rhombohedral MoNS (R-3m, #166); r²SCAN+rVV10; volume 13.5 Å³/atom
GeSe (P63mc); HSE06; theoretical minimum direct band gap 2.82 eV; calculated density 3.58 g/cm^3; decomposition energy ΔEd (compound minus competing phases) 83 meV atom⁻¹; vs measured: GeSe (Pnma): smallest direct gap 1.15 eV (single crystal, room-temperature absorption); GeSe (orthorhombic, Pnma): density 5.6 g/cm³ (298 K)
monoclinic AlY2TeSeBr3Cl2 (C2/c, #15); Meep, on r²SCAN with the gap of HSE06; extinction ratio of the wire grid at 193 nm 51.2 dB; transmission of the wire grid at 193 nm 28 %
triclinic Sn8LiRb4TeI3Cl16 (P1, #1); HSEsol; theoretical energy band gap 2.89 eV
orthorhombic Cu4SrRaO8 (Pmmm, #47); HSE06; formation enthalpy -1.21 eV/atom
orthorhombic CuZr3O (Cmcm, #63); r²SCAN; magnetization M 0.00 μB per atom
tetragonal MnTcB2 (I4_1md, #109); r²SCAN; root mean square Fermi velocity 3.65 10⁵ m/s; ωp,a 3.96 eV; b-axis plasma frequency 3.96 eV; plasma frequency for light polarized along c 2.32 eV
monoclinic Ta2Mg5CaO2N6 (Pc, #7); r²SCAN (remark: without LO-TO splitting); ω_max(Γ) 795 cm-1
tetragonal Sn2HfO6 (P4_2/mnm, #136); r²SCAN; magnetization M 0.00 μB per atom
hexagonal AlBaGe (P-6m2, #187); r²SCAN; theoretical energy band gap 0.00 eV; vs measured: band gap 0 eV (a metal, no gap)
Ca4CdO5 (I4/m); r²SCAN; splitting between the lowest and next conduction bands at the conduction band minimum 2.62 eV; minimum VB1–VB2 splitting over states near the VBM 0.23 eV; minimum eigenvalue of the hole effective-mass tensor 0.72 m0; maximum eigenvalue of the hole effective-mass tensor 18.4 m0; absolute VBM offset between spin channels 0.00 eV; vertical energy spacing from the valence band edge to the next band below 0.42 eV
Tl3AlSi2Te6 (P-31c); r²SCAN+rVV10; calculated density 6.12 g/cm^3; decomposition energy ΔEd (compound minus competing phases) 48 meV atom⁻¹; cohesive energy 3.24 eV/atom